Calculated properties

According to r²SCAN, orthorhombic O3W (space group Pbcn) (-0.5% uniaxial strain along [100]) (remark: without LO-TO splitting) has a highest zone-center phonon of 1082 cm⁻¹.
According to GGA-PBEsol, Br4K2NaRb (space group P2/m) (-1.5% biaxial strain in the (001) plane) (remark: without LO-TO splitting) has a highest zone-center phonon of 150 cm⁻¹.
According to GGA-PBEsol, N3NbTi2 (space group Immm) (remark: without LO-TO splitting) has a highest zone-center phonon of 578 cm⁻¹.
At the GGA-PBEsol level, KORb (space group P4/nmm) (remark: without LO-TO splitting) shows a highest zone-center phonon of 343 cm⁻¹.
At the GGA-PBEsol level, Ru6TaTi (space group P4/mmm) (remark: without LO-TO splitting) shows a highest zone-center phonon of 235 cm⁻¹.
According to PBEsol+D4, wurtzite GaP (remark: without LO-TO splitting) has a highest zone-center phonon of 377 cm⁻¹. In experiments on GaP (zinc blende, F-43m), the highest zone-centre phonon is 367 cm⁻¹ (Raman spectroscopy).
According to r²SCAN, post-perovskite GeMgO3 (space group Cmcm) (-2% biaxial strain in the (010) plane) (remark: without LO-TO splitting) has a highest zone-center phonon of 797 cm⁻¹. As measured, unstrained GeMgO3 (R-3) has a highest zone-centre phonon of 722 cm⁻¹ (powder, Raman and infrared spectroscopy).
According to LDA+U, AsO6SnTa (space group P312) (remark: without LO-TO splitting) has a highest zone-center phonon of 783 cm⁻¹.
According to GGA-PBEsol, ordered Si0.5Ge0.3Sn0.2 (space group R3m) (at 1 GPa) (remark: without LO-TO splitting) has a highest zone-center phonon of 473 cm⁻¹.
According to GGA-PBEsol, AsGa2In3Sb4 (space group R3m) (-2.25% uniaxial strain along [0001], other dimensions held) (remark: without LO-TO splitting) has a highest zone-center phonon of 244 cm⁻¹.
At the PET-OMAD-S (machine-learned potential) level, Ag2ScSr (space group P4/mmm) (remark: without LO-TO splitting) shows a highest zone-center phonon of 177 cm⁻¹.
At the PET-OMAD-S (machine-learned potential) level, Al4CdSb4Te (space group R3m) (remark: without LO-TO splitting) shows a highest zone-center phonon of 325 cm⁻¹.
At the GGA-PBEsol level, CoLu2MgO6 (space group R-3) (remark: without LO-TO splitting) shows a highest zone-center phonon of 691 cm⁻¹.
According to r²SCAN, NbPt (space group Pmma) (remark: without LO-TO splitting) has a highest zone-center phonon of 208 cm⁻¹.
At the WC level, AsCuIn2Se2 (space group I-4m2) (+3% biaxial strain in the (001) plane) (remark: without LO-TO splitting) shows a highest zone-center phonon of 220 cm⁻¹.
At the DFT-LDA level, O (space group Cmcm) (remark: without LO-TO splitting) shows a highest zone-center phonon of 1618 cm⁻¹.
According to GGA-PBEsol, B3P2Sb (space group P3m1) (remark: without LO-TO splitting) has a highest zone-center phonon of 796 cm⁻¹.
At the GGA-PBEsol level, InGa3AsBi3 (space group Amm2) (remark: without LO-TO splitting) shows a highest zone-center phonon of 213 cm⁻¹.
According to r²SCAN+D3(BJ), F5P (space group P6_3/mmc) (remark: without LO-TO splitting) has a highest zone-center phonon of 1001 cm⁻¹.
According to optB88-vdW, LaHI2 (space group P63/mmc) (remark: without LO-TO splitting) has a highest zone-center phonon of 882 cm⁻¹.
According to GGA-PBEsol, AuGaTe2 (space group I-42d) (on the lattice of AuAlTe2) (remark: without LO-TO splitting) has a highest zone-center phonon of 199 cm⁻¹.
At the N12 level, beta-cristobalite O2Si (space group I-42d) (+1.5% shear strain between [110] and [001]) (remark: without LO-TO splitting) shows a highest zone-center phonon of 1191 cm⁻¹. As measured, unstrained O2Si (rutile (stishovite), P42/mnm) has a highest zone-centre phonon of 967 cm⁻¹ (Raman scattering).
At the r²SCAN level, Cu2ZnSnS3Se (space group P1) (-1% uniaxial strain along [010]) (remark: without LO-TO splitting) shows a highest zone-center phonon of 334 cm⁻¹.
At the SevenNet-0 (machine-learned potential) level, AgAuO2 (space group Cmcm) (remark: without LO-TO splitting) shows a highest zone-center phonon of 494 cm⁻¹.
At the r²SCAN level, NiPdV (space group P-6m2) (remark: without LO-TO splitting) shows a highest zone-center phonon of 270 cm⁻¹.
According to HSE, CoMn3 (space group P6_3/mmc) (remark: doubtful: a missing or small moment may come from starting with too little spin, or none; without LO-TO splitting) has a highest zone-center phonon of 332 cm⁻¹.
According to r²SCAN, Ag2MgSiTe4 (space group I-42m) (-1% biaxial strain in the (100) plane) (remark: without LO-TO splitting) has a highest zone-center phonon of 351 cm⁻¹.
According to HSE, AgPtTi4 (space group P4/mmm) (remark: without LO-TO splitting) has a highest zone-center phonon of 337 cm⁻¹.
According to r²SCAN, BaYSb (space group P4/nmm) (remark: without LO-TO splitting) has a highest zone-center phonon of 162 cm⁻¹.
According to rVV10, NbS2Se6Sn3 (space group P3m1) (on the lattice of NbMo3S2Se6) (remark: without LO-TO splitting) has a highest zone-center phonon of 344 cm⁻¹.
At the GGA-PBEsol level, C15 NbCo2 (space group Fd-3m) (+1% biaxial strain in the (001) plane) (remark: without LO-TO splitting) shows a highest zone-center phonon of 359 cm⁻¹.
At the DFT-LDA level, AlF4Tl (space group P4/mmm) (remark: without LO-TO splitting) shows a highest zone-center phonon of 678 cm⁻¹.